{"compound": "CrHI", "space_group": "P63/mmc", "system": "on the lattice of VHI", "method": "DFT (PBEsol)", "density of states N(E) averaged over approximately E_F ± 0.2 eV [states/eV per atom]": 0.244, "DOS spin polarization near E_F [%]": 100, "maximum atom-resolved spin moment [μ_B]": 3.780}
{"compound": "L11 NiCu", "space_group": "R-3m, #166", "method": "PET-OMat-S (machine-learned potential)", "formation energy [eV atom⁻¹]": 0.0}
{"compound": "rhombohedral Mn3TeO6", "space_group": "R-3, #148", "system": "-2% biaxial strain in the (0001) plane", "method": "DFT (PBE)", "remark": "not the ground state", "out-of-plane strain ε_⊥ for the (0001) orientation [%]": 2.189}
{"compound": "α-LiAlO2", "space_group": "R-3m", "system": "-0.5% biaxial strain in the (0001) plane", "method": "PET-OMat-S (machine-learned potential)", "atomic volume [Å³ per atom]": 8, "measured": "unstrained LiAlO2 (P41212): volume = 10.52 Å³/atom (diffraction)"}
{"compound": "cubic perovskite PbSnO3", "space_group": "Pm-3m, #221", "method": "HSE06@PBE", "computed minimum vertical band gap [eV]": 4.387, "measured": "PbSnO3 (Fd-3m): band gap = 2.8 eV (powder, UV-vis diffuse reflectance)"}
{"compound": "rhombohedral CuAlSSe", "space_group": "R3m, #160", "method": "DFT (LDA)", "atomic volume [Å³ per atom]": 19}
{"compound": "orthorhombic TiTaRuCo5", "space_group": "Pmm2, #25", "method": "MACE-MPA-0 (machine-learned potential)", "bulk elastic modulus [GPa]": 213}
{"compound": "CdSe", "space_group": "Fm-3m", "method": "RPBE", "average Fermi velocity [10⁵ m/s]": 3.952}
{"compound": "LuSc3O6", "space_group": "R3", "method": "revPBE", "computed energy band gap [eV]": 4.4}
{"compound": "CuAu-ordered Ga2AsSb", "space_group": "P-4m2", "method": "MACE-MPA-0 (machine-learned potential)", "Hill-averaged shear modulus G_H [GPa]": 27.45, "VRH Young's modulus [GPa]": 69.80, "elastic tensor component C11 [GPa]": 92.54, "elastic tensor component C12 [GPa]": 17.77, "elastic tensor component C13 [GPa]": 40.24, "elastic tensor component C33 [GPa]": 76.61}
{"compound": "Y3Sc2Ga3N8", "space_group": "Cm", "method": "DFT (LDA)", "atomic volume [Å³ per atom]": 12}
{"compound": "defect chalcopyrite CdGa2Te4", "method": "DFT (PBE)", "remark": "doubtful", "⟨ε_∞⟩": 10.04, "n_∞ (orientational average)": 3.168, "measured": "refractive index = 3 (spectroscopic ellipsometry)"}
{"compound": "monoclinic TiHfCN", "space_group": "Pm, #6", "system": "+1.6% uniaxial strain along [001]", "method": "DFT (r2SCAN)", "density of states N(E) averaged over approximately E_F ± 0.4 eV [states/eV per atom]": 0.291, "strain energy E_s [meV atom⁻¹]": 3.811, "longitudinal stress in uniaxial tension (+) or compression (−) [GPa]": 7.065}
{"compound": "monoclinic In4NPAs2", "space_group": "Pm, #6", "system": "-2.4% uniaxial strain along [010]", "method": "PBEsol+D3", "atomic volume [Å³ per atom]": 24}
{"compound": "RuSn2", "space_group": "P42/mnm", "method": "RPBE", "computed energy band gap [eV]": 0.0}
{"compound": "Ti5NiBSi2", "space_group": "Amm2", "method": "DFT (PBEsol)", "longest B–neighbour distance in the first coordination sphere [Å]": 2.469}
{"compound": "Ti3P-type Ta3Si", "system": "+1.6% uniaxial strain along [001]", "method": "DFT (PBEsol)", "density of states N(E) averaged over approximately E_F ± 0.4 eV [states/eV per atom]": 0.579, "strain energy E_s [meV atom⁻¹]": 3.013, "longitudinal stress in uniaxial tension (+) or compression (−) [GPa]": 3.732}
{"compound": "tetragonal LaScB4C4", "space_group": "P4/m, #83", "system": "on the lattice of LaYB4C4", "method": "DFT (PBEsol)", "density of states N(E) averaged over approximately E_F ± 0.2 eV [states/eV per atom]": 0.208}
{"compound": "monoclinic CdHg4ZnSe6", "space_group": "Cm, #8", "method": "PET-OMat-S (machine-learned potential)", "bulk elastic modulus [GPa]": 44}
{"compound": "rhombohedral double perovskite Ba2BiTaO6", "system": "+2% biaxial strain in the (0001) plane, other dimensions held", "method": "MACE-MPA-0 (machine-learned potential)", "strain energy E_s [meV atom⁻¹]": 12.22, "average of the two in-plane principal stresses (tension taken as positive) [GPa]": 5.693}
{"compound": "rhombohedral Zr3Ge3N8", "space_group": "R3, #146", "method": "DFT (PBEsol)", "directionally averaged hole effective mass (harmonic mean) [mₑ]": 1.415}
{"compound": "hexagonal WS2", "space_group": "P6_3/mmc, #194", "system": "-1.2% biaxial strain in the (0001) plane", "method": "PBE0@PBE", "computed energy band gap [eV]": 2.0, "measured": "unstrained WS2 (2H, P63/mmc): band gap = 1.35 eV"}
{"compound": "orthorhombic Cr2OTeCl2", "space_group": "Pmm2, #25", "method": "LDA+U", "magnetic moment per atom [μB per atom]": 1.1}
{"compound": "orthorhombic WMo", "space_group": "Cmmm, #65", "system": "+2% biaxial strain in the (010) plane", "method": "PET-OMat-S (machine-learned potential)", "atomic volume [Å³ per atom]": 16}
{"compound": "orthorhombic HfGe2SiO8", "space_group": "Pmmm, #47", "method": "DFT (PBEsol)", "remark": "without LO-TO splitting", "highest-frequency Γ mode without LO–TO splitting [cm⁻¹]": 905}
{"compound": "Au2O3", "space_group": "Fdd2", "system": "+2.4% uniaxial strain along [001]", "method": "DFT (PBEsol)", "directionally averaged hole effective mass (harmonic mean) [mₑ]": 2.104, "strain energy E_s [meV atom⁻¹]": 0.779, "longitudinal stress in uniaxial tension (+) or compression (−) [GPa]": 1.035}
{"compound": "rhombohedral MnSe", "space_group": "R-3m, #166", "system": "at 4 GPa", "method": "DFT (PBE)", "highest zone-center phonon frequency of the computed cell [cm⁻¹]": 179.9, "maximum atom-resolved spin moment [μ_B]": 4.079}
{"compound": "orthorhombic PbCdSSe", "space_group": "Pmm2, #25", "method": "PET-OMat-S (machine-learned potential)", "Hill-averaged shear modulus G_H [GPa]": 15.27, "VRH Young's modulus [GPa]": 38.92}
{"compound": "C11b NbSi2", "space_group": "I4/mmm", "method": "rSCAN", "remark": "doubtful: it includes the strain energy of another functional's geometry", "formation energy [eV atom⁻¹]": -0.4, "measured": "NbSi2 (P6222): formation enthalpy = -138.2 kJ/mol"}
{"compound": "orthorhombic Cu6SnGe", "space_group": "Pmm2, #25", "system": "-0.8% uniaxial strain along [010]", "method": "DFT (PBE)", "longest Ge–neighbour distance in the first coordination sphere [Å]": 2.751, "strain averaged over the two transverse directions [%]": 0.317}
{"compound": "In2Al2P3Sb", "space_group": "Amm2", "system": "Imm2 order", "method": "DFT (PBEsol)", "formation energy [eV atom⁻¹]": -0.2}
{"compound": "hexagonal NaLiBa6N2", "space_group": "P-6m2, #187", "system": "+2% biaxial strain in the (0001) plane", "method": "DFT (PBEsol)", "density of states N(E) averaged over approximately E_F ± 0.2 eV [states/eV per atom]": 0.765, "strain energy E_s [meV atom⁻¹]": 2.726, "average of the two in-plane principal stresses (tension taken as positive) [GPa]": 0.563}